1. PH₄Cl (P4/nmm): r2SCAN+rVV10 mean atomic volume 11.4 Å³ per atom
2. Au₃CuPd₄ (I4/mmm): r²SCAN mean atomic volume 15.5 Å³ per atom
3. PbU (I4₁/amd): r²SCAN mean atomic volume 29.4 Å³ per atom [observed: volume = 27.57 Å³/atom (diffraction)]
4. PrNa₃I₆ (C2): r2SCAN+rVV10 mean atomic volume 38.6 Å³ per atom